DFT results

Crystal & Space group & System & Theory & Remark & Result & observed \\
\hline
H6AlO4I & C2/c & Si substituting for Al, 1 in 4 & HSE06 & doubtful: it includes the strain energy of another functional's geometry & substitution energy 5.1 eV & - \\
chalcopyrite zinc silicon phosphide & - & - & r²SCAN & - & lattice constant a 5.380 Å; lattice constant c 10.46 Å & a = 5.4, c = 10.441 Å (chalcopyrite, 298 K) \\
SrSn2Te3 (11-20) & #164 & d_slab = 6.8 Å & HSE06 & - & calculated smallest direct gap 0.711 eV & - \\
BaPd2InAl & #129 & - & PBEsol & - & lowest optical phonon at the zone centre (negative if imaginary) 42.91 cm⁻¹ & - \\
Ca3WN3 & P63/m & (0001) surface, 7.5 Å film & PBEsol & doubtful: the reference from which the result counts may be unsound & surface energy 0.7 J/m² & - \\
Nb2Pd & #129 & substitutional Ag on the Pd site (AgPd), 1 in every 8 substituted & MGGAC & - & density of states within about 0.4 eV of the Fermi level 0.794 states/eV per atom & - \\
NiSn2 (010) & #62 & d_slab = 8.0 Å & HSE06 & doubtful: it includes the strain energy of another functional's geometry & surface energy 0.8 J/m² & - \\
Co & Fm-3m & - & r²SCAN & - & density of states within about 0.4 eV of the Fermi level 0.722 states/eV per atom; spin polarisation near the Fermi level -63.64 %; largest spin moment on one atom 1.932 μB & Co (cubic close-packed (fcc), nanocrystalline, Fm-3m): ordered moment = 1.8 μB (film, 21.6 nm, for Co, 300 K, SQUID magnetometry) \\
HgZnTe2 & #33 & - & HSE06 & - & volume 32 Å³ per atom & - \\
TaNb4V2N7 & #187 & - & vdW-DF3-opt1 & - & shear modulus (Hill average) 229.2 GPa; Young's modulus (Hill average) 559.5 GPa; elastic constant C11 599.5 GPa; elastic constant C12 205.3 GPa; elastic constant C13 147.6 GPa & - \\
NbNiSi & Pnma & - & r²SCAN & - & volume 13 Å³ per atom & - \\
LiSr3Ru2O9 & #147 & neutral Sr vacancy (VSr) (site 1 of 2), 45 atoms per supercell, pure elements as reference & r²SCAN & - & defect formation energy 7.4 eV & - \\
Zr2NbAg & - & film with its surfaces parallel to the (110) planes, thickness ≈ 7 Å & HSE12s & - & calculated band gap 0.0 eV & - \\
Ba2BiTaO6 & #148 & substitutional Co on the Ta site (CoTa), 1 in every 4 substituted & WC & doubtful: the moment doesn't fit the electron count, so bands are partly filled on this k-mesh & calculated widest gap near the Fermi level 0.656 eV; calculated gap between filled and empty levels 0.000 eV & Ba2BiTaO6 (R-3): band gap = 3.2 eV (film, 40 nm, optical absorption) \\
Y5TeSe5 & P-1 & neutral Kr interstitial, 33-atom cell, from the pure elements & PET-MAD-S 1.6 (machine-learned potential) & - & defect formation energy 2.3 eV & - \\
PdCu5Zn6 & #65 & neutral Zn vacancy (VZn) (next to 6 Cu, 2 Pd and 4 Zn), 36 atoms per supercell, pure elements as reference & LDA & doubtful: it includes the strain energy of another functional's geometry & defect formation energy 2.0 eV & - \\
GeS & Amm2 & neutral Ge vacancy (4-fold site), 24-atom cell & r2SCAN+rVV10 & - & mean outward shift of the defect site's first shell of neighbours 0.132 Å; largest shift of a host atom 0.337 Å & - \\
HfGa7 & #225 & substitutional Si on the Ga site (SiGa) (next to 12 Ga), 1 in every 28 substituted & LDA & - & density of states within about 0.4 eV of the Fermi level 0.468 states/eV per atom & - \\
Pd13Ni2 & #2 & - & r2SCAN+rVV10 & - & density of states within about 0.4 eV of the Fermi level 1.131 states/eV per atom; spin polarisation near the Fermi level -38.07 %; largest spin moment on one atom 1.247 μB & - \\
Y2Ni3TiGe4 & P-4m2 & Pd substituting for Ni (8-fold site), 1 in 12 & LDA & - & density of states within about 0.4 eV of the Fermi level 0.527 states/eV per atom & - \\
PdCuSn & I4/mmm & (001) surface, 13.5 Å film & PBEsol & - & work function 4.6 eV & - \\
PtCu6 & #148 & - & r2SCAN+SOC & - & density of states within about 0.2 eV of the Fermi level 0.300 states/eV per atom & - \\
TiTa2VSi8 & C2 & neutral Si vacancy (next to 2 Si, 4 Ta and 2 V), 36-atom cell & r²SCAN & - & mean outward shift of the defect site's first shell of neighbours -0.083 Å; largest shift of a host atom 0.476 Å & - \\
Mn3B2 (101) & #127 & d_slab = 5.1 Å & HISS & - & net moment 2.1 μB per atom & - \\
A15 Nb3Ga & #223 & - & HSE06 & - & density of states within about 0.4 eV of the Fermi level 0.931 states/eV per atom & - \\
Cs2IrFCl5 & #107 & neutral Cl vacancy (VCl) (site 1 of 2), 36 atoms per supercell, pure elements as reference & vdW-DF-cx & doubtful: it includes the strain energy of another functional's geometry & defect formation energy 2.7 eV & - \\
K2TlCl3 & Immm & - & r²SCAN & doubtful & mean electron mass 1.09 electron masses & - \\
CuCd2GaTe4 & #121 & substitutional In on the Cd site (InCd), 1 in every 8 substituted & PBEsol & - & substitution energy 0.8 eV & - \\
zircon-type hafnium orthosilicate & - & substitutional Ir on the Si site (IrSi), 1 in every 8 substituted & r²SCAN & - & net spin moment of the cell 1 μB; largest spin moment on one atom 0.461 μB & - \\
V5Mo2 & - & film with its surfaces parallel to the (100) planes, approximately 9 Å thick, {332} in cubic notation & HSE06 & - & calculated band gap 0.0 eV & - \\
Hg7ZnTe8 & #6 & substitutional As on the Te site (AsTe) (site 4 of 8), 1 in every 16 substituted & PET-OMat-S (machine-learned potential) & - & substitution energy 0.8 eV & - \\
Ca2Rh3Al & #166 & neutral Al on the Ca site (AlCa), 24-atom host supercell & PBEsol & - & density of states within about 0.4 eV of the Fermi level 0.665 states/eV per atom & - \\